DFT-r2SCAN run on HfNi₁₂Ga₃ (P4/mmm), (001) biaxial strain, ε = +2% (remark: doubtful) finished: mean atomic volume = 11.6 Å³/atom
DFT-PBE run on In₂Ag₃Sn₂ (C2/m) finished: electronic DOS in a window of about ±0.2 eV centered on the Fermi energy = 0.346 states/eV per atom
SCAN run on HfCu (P-6m2), at the lattice parameters of TiCu finished: electronic DOS in a window of about ±0.2 eV centered on the Fermi energy = 0.862 states/eV per atom, mean Fermi velocity ⟨vF⟩ = 3.995 10⁵ m/s
DFT-PBE run on Sc₂PbSnO₆ (R3) finished: formation energy = -2.42 eV per atom
MACE-MPA-0 (machine-learned potential) run on HfNbTi₂O₈ (Pm), +2.4% shear deformation between [100] and [010] finished: strain energy per atom = 0.785 meV/atom, tangential stress = 1.690 GPa
DFT-PBE run on KAg₂NbS₄ (I-42m) finished: formation energy = -0.70 eV per atom
DFT (LDA) run on LaYN₂ (P-1) (remark: doubtful: it includes the strain energy of another functional's geometry) finished: energy relative to the ordered C2/m structure = 6.395 meV/atom
DFT-PBEsol run on MoCo₂Al (P4/mmm), at the lattice parameters of TiCo₂Al finished: mean nearest-neighbor separation = 2.495 Å, avg. NN distance at the Mo site (8 neighbors) = 2.495 Å
DFT-PBEsol run on MgS (P6₃mc) finished: formation energy = -1.42 eV per atom; vs expt.: MgS (rock salt, Fm-3m): formation enthalpy = -346 kJ/mol, or -1.79 eV/atom
DFT-PBE run on GeBi2S2Te2, sheet, +1.6% uniaxial strain in its plane, at right angles to a shortest lattice vector finished: computed smallest direct gap = 1.015 eV
rev-vdW-DF2 run on Sn₃PtSe₈ (P-3m1), +1.6% biaxial (0001) strain at constant perpendicular cell length finished: strain energy per atom = 5.454 meV/atom, mean in-plane stress σ∥ (positive = tensile) = 2.187 GPa
PET-OMat-S (machine-learned potential) run on Mg₄VN₄ (P-43m) finished: mean atomic volume = 12.4 Å³/atom
DFT-PBEsol run on SnSiO₄ (Pc), +3% uniaxial strain parallel to [010] finished: mean atomic volume = 17.6 Å³/atom
DFT-PBE run on CV2 (P-3m1), +2.25% biaxial strain in the (0001) plane finished: electronic DOS in a window of about ±0.2 eV centered on the Fermi energy = 0.627 states/eV per atom, mean Fermi velocity ⟨vF⟩ = 2.096 10⁵ m/s, strain energy per atom = 16.92 meV/atom, mean in-plane stress σ∥ (positive = tensile) = 10.65 GPa
DFT-PBEsol run on Ba2YTaO6 (Fm-3m) finished: computed energy band gap = 3.33 eV; vs expt.: band gap = 4.6 eV (powder, diffuse reflectance)
DFT-PBE run on AgCuCl2 (R3m) finished: lattice parameter a = 3.932 Å, lattice constant c = 20.74 Å, density = 4.347 g/cm^3, mean nearest-neighbor separation = 2.390 Å, shortest Ag–X distance (X in the first shell) = 2.553 Å, distance from Ag to its farthest first-shell neighbor = 2.623 Å
DFT-r2SCAN run on Ir₃Co₇ (P3m1) finished: mean atomic volume = 12.1 Å³/atom
DFT-PBEsol run on La2O2Se (P-3m1), -2% uniaxial strain along [0001] finished: lattice parameter a = 4.075 Å, lattice constant c = 6.955 Å, density = 6.454 g/cm^3, mean nearest-neighbor separation = 2.505 Å, shortest O–X distance (X in the first shell) = 2.360 Å, distance from O to its farthest first-shell neighbor = 2.430 Å; vs expt.: unstrained La2O2Se (hexagonal La2O3 type, P-3m1): a = 4.07, c = 7.124 Å
AM05 run on GeSc2SeTe3 (Imm2) finished: computed energy band gap = 0.28 eV
rev-vdW-DF2 run on Pb4SnSe4Te (R3m) finished: computed energy band gap = 0.26 eV; vs expt.: Pb4SnSe4Te (alloy, Fm-3m): band gap = 0.14 eV (300 K, handbook value)
GFN1-xTB (tight binding) run on Mo₃SnS₈ (P-6m2) (remark: doubtful: it relaxed to a cell whose proportions differ from the given one's by over 8%) finished: B0 = 63 GPa
MACE-MPA-0 (machine-learned potential) run on rhombohedral LaGaO₃ (R-3c), (0001) biaxial strain, ε = -0.75% finished: mean atomic volume = 12.0 Å³/atom; vs expt.: unstrained LaGaO3 (R-3c): volume = 11.91 Å³/atom (diffraction)
CHGNet 0.3.0 (machine-learned potential) run on YBiV₂O₈ (I-4m2), (110) biaxial strain, ε = -1.5% finished: mean atomic volume = 14.2 Å³/atom
r2SCAN+rVV10 run on VSTe (P3m1), at the lattice parameters of HfSTe finished: magnetic moment = 0.41 μB per atom